{"compound": "RuPt2Au", "space_group": "R-3m", "method": "PET-OMAD-S (machine-learned potential)", "mean atomic volume [Å³/atom]": 15.0}
{"compound": "Nb2Co7", "space_group": "C2/m", "method": "DFT (PBEsol)", "cell parameter a [Å]": 4.514, "lattice constant b [Å]": 7.970, "lattice parameter c [Å]": 6.083, "theoretical density [g/cm3]": 9.466, "mean NN distance [Å]": 2.370, "cell angle beta (conventional cell) [deg]": 106.5, "observed": "a = 4.587, b = 8.151, c = 6.222 Å (synchrotron powder X-ray diffraction, on the paper's own axes)"}
{"compound": "Ti4CoCu3", "space_group": "I4mm", "method": "optPBE-vdW", "remark": "doubtful: it includes the strain energy of another functional's geometry", "heat of formation [eV per atom]": -0.14}
{"compound": "SrMg5Sn2O", "space_group": "Cm", "method": "MS-PBEl", "remark": "doubtful: it includes the strain energy of another functional's geometry", "heat of formation [eV per atom]": -0.63}
{"compound": "InAlNSb(11-20)", "space_group": "P3m1", "system": "7.8 Å thin film", "method": "DFT (r2SCAN)", "mean NN distance [Å]": 2.100, "slab thickness d between the centres of the outermost atoms [Å]": 7.381, "shortest nearest-neighbor distance [Å]": 1.787}
{"compound": "SnSi7Ge8", "space_group": "P-4m2", "system": "B substituting for Si (site 3 of 4), 1 in 14", "method": "SevenNet-0 (machine-learned potential)", "energy of substitution [eV]": 1.11}
{"compound": "MoAl5", "space_group": "P6_322", "system": "Ag(Mo) center, 1 in every 6 substituted", "method": "hybrid DFT (HSE06)", "D(E) averaged from about 0.4 eV below to about 0.4 eV above E_F [states/eV per atom]": 0.223}
{"compound": "Hf2V3Fe", "space_group": "P6_3/mmc", "method": "DFT (r2SCAN)", "mean atomic volume [Å³/atom]": 15.4}
{"compound": "Ti2N(10-11)", "space_group": "P-31m", "system": "9.7 Å thin film", "method": "MACE-MPA-0 (machine-learned potential)", "γ_surf [J m⁻²]": 2.22}
{"compound": "Rh21Ni2Pt", "space_group": "Immm", "method": "DFT (PBEsol)", "D(E) averaged from about 0.4 eV below to about 0.4 eV above E_F [states/eV per atom]": 1.458, "spin polarisation near the Fermi level [%]": -0.48, "maximum spin magnetic moment on a single atom [μB]": 0.619, "energy relative to the composition-weighted average of Rh7Pt and Rh7Ni in their Fm-3m forms [meV atom⁻¹]": 0.543}
{"compound": "Hf2IrRhAs2", "space_group": "P-4m2", "method": "DFT-LDA", "mean atomic volume [Å³/atom]": 18.0}
{"compound": "Ti2WGe2", "space_group": "P4/mbm", "method": "hybrid DFT (HSE06)", "theoretical bandgap [eV]": 0.00}
{"compound": "Mo2AsS2(010)", "space_group": "P2_1/m", "system": "9.5 Å thin film", "method": "DFT (r2SCAN)", "theoretical bandgap [eV]": 0.00}
{"compound": "ScAl2In3N6", "space_group": "P31m", "method": "WC", "remark": "doubtful: it includes the strain energy of another functional's geometry", "energy relative to the composition-weighted average of AlInN2 and ScInN2 in their P3m1 forms [meV atom⁻¹]": -8.027}
{"compound": "BaMgS2(001)", "space_group": "Pmmn", "system": "9.4 Å thin film", "method": "r2SCAN+D4+SOC", "ionization energy [eV]": 4.59}
{"compound": "Cd3Zn2SeTe4", "space_group": "Imm2", "method": "WC", "harmonic mean of the directional hole effective masses [m₀]": 0.153}
{"compound": "CsK3Au2Sb2", "space_group": "Pm", "system": "neutral K interstitial, 32-atom cell", "method": "DFT (r2SCAN)", "displacement d_max of the most displaced host atom [Å]": 1.217}
{"compound": "Ca2SnSe4(010)", "space_group": "Pbam", "system": "5.8 Å thin film", "method": "DFT (PBEsol)", "ionization energy [eV]": 5.18}
{"compound": "Ta4Co3Ir3Al6", "space_group": "Fmm2", "method": "SOGGA", "D(E) averaged from about 0.4 eV below to about 0.4 eV above E_F [states/eV per atom]": 0.831, "spin polarisation near the Fermi level [%]": -3.26, "maximum spin magnetic moment on a single atom [μB]": 0.662}
{"compound": "Nb2W2Mo", "space_group": "Fmm2", "method": "PET-OMAD-S (machine-learned potential)", "compression modulus [GPa]": 218}
{"compound": "OsTlOCl4", "system": "sheet", "method": "MVS", "electron work function [eV]": 6.87}
{"compound": "Ag2HPS4", "space_group": "P1", "system": "As(P) center, 1 in every 4 substituted", "method": "AM05", "remark": "doubtful: it includes the strain energy of another functional's geometry", "energy of substitution [eV]": 0.97}
{"compound": "InAl5N5P", "space_group": "P3m1", "system": "neutral O(i) center, 48 atoms per supercell", "method": "DFT (PBEsol)", "D(E) averaged from about 0.4 eV below to about 0.4 eV above E_F [states/eV per atom]": 0.065}
{"compound": "Mo4Rh8Co3Ni", "space_group": "Cm", "method": "MACE-MPA-0 (machine-learned potential)", "mean atomic volume [Å³/atom]": 13.6}
{"compound": "Ag7Cu", "space_group": "P-1", "system": "neutral Cu(Ag) center (site 1 of 4), 24 atoms per supercell", "method": "r2SCAN+SOC", "remark": "doubtful: the k-mesh, or the interpolation on it, may be too coarse", "D(E) averaged from about 0.4 eV below to about 0.4 eV above E_F [states/eV per atom]": 0.240}
{"compound": "SrCa2Zn2Ga2(11-20)", "space_group": "R-3m", "system": "4.5 Å thin film", "method": "DFT (r2SCAN)", "γ_surf [J m⁻²]": 0.73}
{"compound": "HfTaS2Se2", "space_group": "C2/m", "system": "sheet, 1 layer", "method": "r2SCAN+rVV10+SOC", "D(E) averaged from about 0.2 eV below to about 0.2 eV above E_F [states/eV per atom]": 0.391}
{"compound": "PtPd9Zn2", "space_group": "P4/mmm", "system": "Ni(Pd) center (site 1 of 4), 1 in every 36 substituted", "method": "DFT (r2SCAN)", "D(E) averaged from about 0.4 eV below to about 0.4 eV above E_F [states/eV per atom]": 0.979, "maximum spin magnetic moment on a single atom [μB]": 1.115}
{"compound": "LiBeN", "space_group": "P2_1/c", "method": "PET-OMat-S (machine-learned potential)", "heat of formation [eV per atom]": -0.93}
{"compound": "CoSn", "system": "(10-10) film, about 10 Å thick", "method": "BEEF-vdW", "theoretical bandgap [eV]": 0.00}
{"compound": "MoSn2", "space_group": "I4/mcm", "system": "Ge(Sn) center, 1 in every 16 substituted", "method": "rSCAN", "remark": "doubtful: it includes the strain energy of another functional's geometry", "energy of substitution [eV]": 0.19}
{"compound": "Ru4Co9Cu", "space_group": "P3m1", "system": "Au(Ru) center (site 4 of 4), 25% Au doping", "method": "DFT (r2SCAN)", "D(E) averaged from about 0.4 eV below to about 0.4 eV above E_F [states/eV per atom]": 0.897, "spin polarisation near the Fermi level [%]": -32.43, "net spin magnetic moment per cell [μB]": 15.05, "maximum spin magnetic moment on a single atom [μB]": 1.958}